N (nitrogen) (C222_1), pressure: 1 GPa
functional: HSE06+D3
b: 5.942 Å
ρ: 1.276 g cm⁻³
mean nearest-neighbour distance: 1.102 Å
experiment: N2 (solid, Pa-3) at ambient pressure: density 1.026 g/cm³ (solid, low temperature)

SrInAgSe3 (Cmcm)
functional: HSE12+SOC
theoretical band gap: 1.0 eV

CdSb2Sr2 (Cmc2_1), +1% strain applied along the [001] axis
functional: HSE
mean atomic volume: 34 Å³ per atom

Au3Pd (Imm2)
functional: GGA-PBEsol
N(E) within ~0.4 eV of E_F: 0.371 states/eV per atom
highest Γ-point phonon frequency of the simulation cell: 176.1 cm-1
mixing energy relative to Pd and Au in the P63/mmc structure: -63.07 meV atom⁻¹

wurtz-kesterite Ag2S4SiZn
functional: r²SCAN
formation energy from the elements: -0.6 eV per atom

ZnSe (zinc selenide) (P3m1)
functional: CHGNet 0.3.0+D3(BJ) (machine-learned potential)
remark: without LO-TO splitting
highest-frequency Γ mode without LO–TO splitting: 205 cm-1
experiment: ZnSe (zinc blende, F-43m): highest zone-centre phonon 205 cm⁻¹ (powder, 300 K, Raman scattering)

emplectite BiCuS2, pressure: 3 GPa
functional: HISS
theoretical band gap: 1.6 eV
experiment: BiCuS2 (Pnma) at ambient pressure: band gap 1.65 eV (approximate value)

Al2IrRu3Ti2 (P4/mmm)
functional: LDA
mean atomic volume: 13 Å³ per atom

SiTi2 (P4/nmm)
functional: GGA-PBEsol
ρ × λ parallel to the c axis: 16.74 10⁻¹⁶ Ω m²
energy difference ΔE with respect to the P-62m phase: 49.34 meV atom⁻¹

MgS (F-43m)
functional: r²SCAN
Voigt–Reuss–Hill shear modulus: 21.55 GPa
Hill Young's modulus E_H: 57.84 GPa
C11: 76.53 GPa
C12: 53.34 GPa
C44: 32.59 GPa

AgBaC2 (P4/mmm)
functional: GGA-PBEsol
formation energy from the elements: 1.5 eV per atom

Zr2LiS4 (P2/m)
functional: GGA-PBEsol
mean atomic volume: 20 Å³ per atom

Cs2Al2N2S (C2/m)
functional: r²SCAN
formation energy from the elements: -0.9 eV per atom

TiWN2 (Pmm2)
functional: PET-OMAD-S (machine-learned potential)
mean atomic volume: 10 Å³ per atom

GaOSc2Zr (P4/mmm)
functional: GGA-PBEsol
mean atomic volume: 16 Å³ per atom

Cu2MgRh (I4/mmm)
functional: TPSS
formation energy from the elements: -0.1 eV per atom